| Crystal | Symmetry | Case | Theory | Remark | Result | expt. |
|---|---|---|---|---|---|---|
| SrCa3Ag6Ge2 | R3m | - | PET-MAD-S 1.6 (machine-learned potential) | without LO-TO splitting | top zone-centre optical mode 188 1/cm | - |
| S3 Se7 Sn1 W4 | P3m1 | - | GFN1-xTB (tight binding) | - | lowest zone-center optical phonon frequency (negative if imaginary) 15.15 1/cm | - |
| ordered MgS0.2Se0.8 | I4/mmm | - | GW (G0W0@r²SCAN) | - | calculated E_gap 3.35 eV | - |
| Cl6 Cs1 Na2 Rh1 | R-3 | - | vdW-DF3-opt2 | doubtful | directionally averaged hole effective mass (harmonic mean) 3.700 m_e | - |
| ordered In0.75Al0.25P | I-42m | - | PET-OMat-S (machine-learned potential) | - | lowest zone-center optical phonon frequency (negative if imaginary) 72.77 1/cm; direction-averaged lattice contribution to the thermal conductivity at 300 K 33.99 W/mK; lattice thermal conductivity perpendicular to the c axis at 300 K 35.60 W/mK; lattice thermal conductivity κ_L along c at 300 K 30.78 W/mK; lattice thermal conductivity (κ_xx + κ_yy + κ_zz)/3 at 300 K with one isotope per element 34.16 W/mK | - |
| Ca1 Cd1 O1 S1 | P6_3mc | - | MACE-MPA-0+D3(BJ) (machine-learned potential) | without LO-TO splitting | top zone-centre optical mode 551 1/cm | - |
| Mo1 Nb3 | Fm-3m | - | LDA | - | volume per atom 16.5 Å³/atom | - |
| WC-type zirconium monosulfide | P-6m2 | (10-10) plane strained biaxially by +2%, remaining dimensions unchanged | r2SCAN | - | average DOS within approximately ±0.2 eV of the Fermi level 0.079 states/eV per atom; energy relative to the unstrained structure 15.10 meV per atom; mean biaxial stress (tension positive) 6.505 GPa | - |
| L12 Pt3In | Pm-3m | +2.25% strain applied along the [111] axis | PBEsol | - | lowest zone-center optical phonon frequency (negative if imaginary) 95.78 1/cm | - |
| orthorhombic CuGeO3 | Pmma | +1% biaxial strain in the (001) plane | rVV10 | not the ground state | lowest zone-center optical phonon frequency (negative if imaginary) 55.04 1/cm | - |
| zinc aluminate spinel | - | ε = -2.25% along [111], all other strain components zero | PBEsol | - | energy relative to the unstrained structure 5.920 meV per atom; uniaxial normal stress (compression negative) -9.009 GPa | - |
| ordered Mg0.5Hg0.5S | R-3m | (0001) plane strained biaxially by +1%, remaining dimensions unchanged | DD-RSH-CAM | - | calculated E_gap 3.02 eV | - |
| cadmium orthosilicate | C2/m | - | r2SCAN | - | formation energy from the elements -1.78 eV atom⁻¹ | - |
| Cd1 Ge2 I6 | C2/m | - | r²SCAN+rVV10 | without LO-TO splitting | top zone-centre optical mode 169 1/cm | - |
| ordered Cs0.2K0.8H | C2/m | -0.5% equibiaxial strain in (001) | PBEsol | - | volume per atom 23.6 Å³/atom | - |
| CuAu-ordered copper aluminum diselenide | - | -0.8% strain applied along the [110] axis | HSE06+D3 | - | calculated min. direct gap 2.141 eV; energy relative to the unstrained structure 0.203 meV per atom; uniaxial normal stress (compression negative) -0.343 GPa | unstrained CuAlSe2 (I-42d): band gap 2.67 eV (direct) |
| cubic Heusler Mn3Ga | - | - | r²SCAN-L | not the ground state | average DOS within approximately ±0.2 eV of the Fermi level 0.704 states/eV per atom; average band velocity magnitude at E_F 2.320 10⁵ m/s; spin polarisation in the vicinity of the Fermi level 54.12 %; maximum site-projected spin moment 2.954 Bohr magnetons | Mn3Ga (I4/mmm): ordered moment 3 μB (powder, for Mn, neutron diffraction) |
| YMn2Cd | R3m | - | PBEsol | doubtful | polycrystalline P-wave velocity 3.522 km/s; polycrystalline shear wave velocity 1.889 km/s; elastic Debye temperature θ_D 236.6 K | - |
| Ga2Al2As3Sb | R3m | - | PET-OMAD-S (machine-learned potential) | - | elastic constant C44 29.77 GPa; Poisson's ratio ν_H in the Hill approximation 0.259; empirically estimated Vickers hardness 5.122 GPa; polycrystalline P-wave velocity 4.740 km/s; polycrystalline shear wave velocity 2.705 km/s; elastic Debye temperature θ_D 309.5 K | - |
| Ge1 Zn3 Zr2 | Pmm2 | - | HSE06 | - | lowest zone-center optical phonon frequency (negative if imaginary) 81.74 1/cm | - |
| Ba1 O1 Po1 Zn1 | P6_3mc | - | PET-MAD-S 1.6 (machine-learned potential) | - | compression modulus 47 GPa | - |
| As1 Au2 In1 S4 | P1 | cell parameters taken from InAu2AsSe4 | evGW0@r²SCAN | - | calculated min. direct gap 2.484 eV | - |
| Zr4PdAu | I422 | - | LDA | - | average DOS within approximately ±0.2 eV of the Fermi level 1.094 states/eV per atom; G_H 32.30 GPa; Hill-averaged Young's modulus 90.42 GPa; elastic constant C11 204.4 GPa; elastic constant C12 136.3 GPa; elastic constant C13 108.5 GPa | - |
| Cd1 Mg2 O5 Zn2 | I-4m2 | - | r2SCAN | - | calculated min. direct gap 1.562 eV | - |
| Co4 Fe1 Sc5 | P4/mmm | - | r²SCAN+rVV10 | - | formation energy from the elements -0.24 eV atom⁻¹ | - |
| MgPtCuSn | F-43m | - | r2SCAN | - | volume per atom 16.4 Å³/atom | - |
| CaNb2O6 | C2/m | -0.5% biaxial strain in the (001) plane | HSE06 | - | calculated E_gap 5.38 eV | - |
| Be1 Mg1 P4 Si1 Sn1 | I-4 | - | PBEsol | - | formation energy from the elements -0.27 eV atom⁻¹ | - |
| BaPdAs | P-6m2 | - | r2SCAN | - | a 4.356 Å; cell length c 4.786 Å; calculated density 6.728 g/cm3; avg. NN distance r_NN 2.834 Å | - |
| Mo3 Se7 Ta1 Te1 | P3m1 | under 4.5 GPa pressure | HSE06+D3(BJ) | - | average DOS within approximately ±0.4 eV of the Fermi level 0.179 states/eV per atom | - |
| C5 Sn3 Ti2 | P3m1 | - | WC | - | calculated E_gap 0.93 eV | - |
| Cs2Ag2HfS4 | C222 | - | HSE06 | - | calculated E_gap 2.99 eV | - |